Calculated properties

LDA gives the (110) face of Ni2GeSi (space group Pmm2) (9.0 Å slab) a density of electronic states g(E) within roughly 0.2 eV on either side of the Fermi level of 0.290 states/eV per atom.
r2SCAN+D3(BJ) predicts that the (110) face of chalcopyrite CGSe (7.9 Å slab) (remark: doubtful: it includes the strain energy of another functional's geometry) has a surface formation energy of 0.59 J/m2.
PBE+D3(BJ) gives Si substituting for Ga (site 5 of 6) in InGa3TeSe3 (space group P1) (1 in 12) a calculated energy separation between the highest filled and lowest empty states of 0.000 eV.
PBEsol predicts that a (11-20) thin film of calcium magnesium silicide (≈9-Å-thick layer with the outermost Mg substituted by Sc, indices in the ordered crystal's lattice basis) has a calculated VBM–CBM gap of 0.00 eV.
LDA predicts that the (11-20) surface of MgZnSe2 (space group P3m1) (4.1 Å film) has an electron affinity χ of 3.63 eV.
LAK gives a neutral missing vanadium atom (Va_V) in SnVO4 (space group Cmmm) (24-site supercell) (remark: doubtful) a density of electronic states g(E) within roughly 0.4 eV on either side of the Fermi level of 0.023 states/eV per atom.
revPBE predicts that the (110) surface of anatase-type ZrO2 (space group I41/amd) (4.2 Å film) has an electron affinity χ of 2.58 eV. Experiment gives ZrO2 (phase not stated) an electron affinity of 2.5 eV.
r2SCAN+D3(BJ) predicts that a neutral In vacancy (next to 6 In and 6 Ti) in ZrTiInN (space group P-6m2) (32-atom cell, from the pure elements) has a formation energy E_f of 2.64 eV.
PBEsol+D3 predicts that an ultrathin sheet of 2H-stannic sulfide (1L) has an electron affinity χ of 5.16 eV. Experiment gives SnS2 (P-3m1) an electron affinity of 4.2 eV.
HSE06@PBE predicts that defect chalcopyrite cadmium selenogallate has a calculated VBM–CBM gap of 2.27 eV. Experimentally, it has a band gap of 2.43 eV.
mBJ gives Zn replacing Al (ZnAl) in Al2Ga3N5 (space group I-4m2) (dopant: Zn, 25%) a total magnetization of the cell of 1 μB and a largest single-site spin moment (m_max) of 0.180 μB.
PBE gives the (100) face of NiPdFeMn (space group Ama2) (8.6 Å slab) a work function of 4.51 eV.
r2SCAN predicts that SnGe2N4 (space group P2_1/m) has a cell volume per atom of 13.7 Å^3/atom.
PBEsol gives vanadium replacing Mo in a sheet of MoWS2Te2 (+2.4% in-plane biaxial strain, 16.7% V doping) a total magnetization of the cell of 0.988 μB and a largest single-site spin moment (m_max) of 0.360 μB.
r2SCAN+D3(BJ) predicts that P replacing S (PS) in rock-salt strontium monosulfide (space group Fm-3m) (1 out of 27) (remark: doubtful: it includes the strain energy of another functional's geometry) has an energy of substitution of 3.97 eV.
HSE06@PBE gives the (001) face of alpha-cristobalite silicon(IV) oxide (space group P4_12_12) (8.8 Å slab) a calculated VBM–CBM gap of 5.54 eV. As measured, bulk SiO2 (phase not stated) has a band gap of 9.0 eV (indirect).
PBE gives the (11-20) surface of Si2GeSn (space group R3m) (4.1 Å film, hydrogen-capped) an electron affinity χ of 3.00 eV.
PBE gives Bi4P4TeS5 (space group P2/m) a density of electronic states g(E) within roughly 0.4 eV on either side of the Fermi level of 0.345 states/eV per atom.
MACE-MPA-0+D3(BJ) (machine-learned potential) gives a neutral missing Al atom (VAl) (site 2 of 3) in Al3YO6 (space group R3) (40 atoms per supercell, pure elements as reference) a formation energy E_f of 10.66 eV.
r2SCAN+SOC predicts that the (11-20) face of PbSiGe2 (space group R3m) (12.7 Å slab) has a work function of 4.65 eV.
PBE+D3(BJ) gives an ultrathin sheet of Zn2PI (space group R3m) (1L) a calculated Eg (direct) of 1.182 eV.
PBE+D3(BJ) predicts that WPI (space group P6_3mc) has a unit-cell parameter a of 3.335 Å, a c of 12.43 Å, a theoretical density of 9.479 g/cm3, a mean nearest-neighbour distance of 2.554 Å and an average interlayer spacing of 6.215 Å.
PET-OMAD-S (machine-learned potential) predicts that AlIn3PAs3 (space group Pm) has a cell volume per atom of 26.0 Å^3/atom.
PBEsol gives CuNiSb2 (space group P-3m1) a cell volume per atom of 17.9 Å^3/atom. Measurements on it find a volume of 18.26 Å³/atom (diffraction).
r2SCAN+D4 gives an ultrathin sheet of Bi4Sb2Te9 (space group Cm) (2-layer stack) (remark: doubtful) an electron affinity χ of 4.25 eV.
HSE06@PBE gives the (010) face of SnBaS2 (space group P2_1/c) (6.2 Å slab) a calculated Eg (direct) of 2.853 eV. When bulk SnBaS2 (monoclinic, P21/c) is measured, the band gap is 2.4 eV.
PBEsol predicts that a neutral missing Ti atom (VTi) in TaTiSi4 (space group Amm2) (30 atoms per supercell, pure elements as reference) has a formation energy E_f of 2.04 eV.
PBEsol predicts that the (100) surface of PtNiGeSi (space group Pmn21) (3.5 Å film) has a mean nearest-neighbour distance of 2.364 Å, a film thickness measured between the outermost atomic centers of 2.924 Å and a separation of the closest pair of atoms of 2.324 Å.
HSE06@PBE gives the (11-20) face of HfSiC2 (space group P3m1) (6.7 Å slab) a calculated VBM–CBM gap of 1.98 eV.
PBEsol predicts that Zn3CaO4 (space group Amm2) has a cell volume per atom of 13.6 Å^3/atom.
SevenNet-l3i5 (machine-learned potential) predicts that an ultrathin sheet of alpha-plumbous oxide (space group P4/nmm) (1L) (remark: doubtful: it includes the strain energy of another functional's geometry) has a formation enthalpy of -1.11 eV/atom.
WC gives the (111) face of L12 Co3Ta (space group Pm-3m) (6.2 Å slab) a calculated VBM–CBM gap of 0.00 eV.